DFT results

Q: What does DFT-r2SCAN give for KLiCdO2 (C2/m)?
A: The volume per atom is 14.6 Å³/atom.

Task: estimate the r2SCAN+rVV10 result for Sc2TeS2 (Immm).
Answer: volume per atom 24.9 Å³/atom

Task: estimate the r2SCAN+U result for neodymium orthoferrite (Pnma).
Answer: volume per atom 11.9 Å³/atom
Experiment gives it a volume of 11.82 Å³/atom (293 K, diffraction).

Task: estimate the DFT-r2SCAN result for LaMnFeGe2 (I-4m2).
Answer: volume per atom 18.9 Å³/atom